Calculated properties

## LuN (Fm3̄m)
DFT (r2SCAN) results
atomic volume: 13 Å³ per atom
lab value: volume = 13.53 Å³/atom (diffraction)

## Cs₂PtAs₂ (Cmcm)
r2SCAN+rVV10 results
atomic volume: 33 Å³ per atom

## ScCo2B2C (I4/mmm)
DFT (r2SCAN) results
atomic volume: 10 Å³ per atom

## Sr₃Rh₈B₆ (Fmmm)
DFT (r2SCAN) results
atomic volume: 14 Å³ per atom
lab value: volume = 13.92 Å³/atom (diffraction)

## Cd(OH)₂ (P3̄m1)
r2SCAN+rVV10 results
atomic volume: 10 Å³ per atom
lab value: Cd(OH)2 (Cm): volume = 9.85 Å³/atom (diffraction)

## Ni₃TiS₅ (P3̄m1)
DFT (PBE) results
atomic volume: 17 Å³ per atom

## NaNdTi2O6 (P21/m)
DFT (r2SCAN) results
atomic volume: 11 Å³ per atom

## PdPtAs (P6̄2m)
DFT (r2SCAN) results
atomic volume: 16 Å³ per atom

## primitive tetragonal DyRh₄B₄
DFT (r2SCAN) results
atomic volume: 12 Å³ per atom

## ilmenite NaBiO₃ (R3̄)
hybrid DFT (HSE06) results
atomic volume: 14 Å³ per atom
lab value: volume = 14.31 Å³/atom (diffraction)

## KAu₄Sn₂ (I4/mcm)
DFT (PBE) results
atomic volume: 25 Å³ per atom
lab value: KAu4Sn2 (I-4c2): volume = 22.86 Å³/atom (diffraction)

## LiRu₂Al₃ (P4/mmm)
r2SCAN+rVV10 results
atomic volume: 14 Å³ per atom

## Eu₂Pd₂In (C2/c)
DFT (r2SCAN) results
atomic volume: 24 Å³ per atom

## Ag₂HfCl₆ (P3̄1m)
DFT (PBEsol) results
atomic volume: 23 Å³ per atom

## CaThAsI3 (P21/m)
r2SCAN+rVV10 results
atomic volume: 36 Å³ per atom

## PbCu2SiS4 (I-42m)
DFT (r2SCAN) results
atomic volume: 20 Å³ per atom

## Cs₂SiTe₃ (C2/m)
DFT (r2SCAN) results
atomic volume: 46 Å³ per atom

## C₅H₃O₄ (P2₁/c)
DFT (r2SCAN) results
atomic volume: 11 Å³ per atom

## LaPd3 (P63/mmc)
DFT (r2SCAN) results
atomic volume: 19 Å³ per atom
lab value: LaPd3 (Pm-3m): volume = 18.98 Å³/atom (diffraction)

## TbTh2Al7 (Cmmm)
DFT (r2SCAN) results
atomic volume: 21 Å³ per atom

## K₄Au₇Ge₂ (R3̄m)
DFT (PBE) results
atomic volume: 28 Å³ per atom
lab value: volume = 25.47 Å³/atom (diffraction)

## okayamalite (Ca₂SiB₂O₇)
r2SCAN+rVV10 results
atomic volume: 10 Å³ per atom
lab value: volume = 10.19 Å³/atom (diffraction)

## Er₄Pt₃ (R3̄m)
DFT (r2SCAN) results
atomic volume: 23 Å³ per atom

## ScV₄ (P4/nmm), no spin
DFT (PBE) results
atomic volume: 16 Å³ per atom

## LiBiS₂ (I4₁/amd)
r2SCAN+rVV10 results
atomic volume: 21 Å³ per atom

## 1T-ZrS₂
rev-vdW-DF2 results
atomic volume: 22 Å³ per atom

## Ba₅Ni₃Ti₂O₁₅ (P3̄m1)
r2SCAN+U results
atomic volume: 13 Å³ per atom

## LiSbO₂ (C2/c)
optB86b-vdW results
atomic volume: 15 Å³ per atom

## Na₂TaNbO₆ (R3)
DFT (r2SCAN) results
atomic volume: 12 Å³ per atom

## Na₂ZrF₆ (C2/c)
DFT (r2SCAN) results
atomic volume: 13 Å³ per atom
lab value: Na2ZrF6 (P21/c): volume = 13.34 Å³/atom (diffraction)

## LaThAu (Pnma), no spin
r2SCAN+rVV10 results
atomic volume: 29 Å³ per atom

## luzonite-type Ga₃AlAs₄
r2SCAN+rVV10 results
atomic volume: 23 Å³ per atom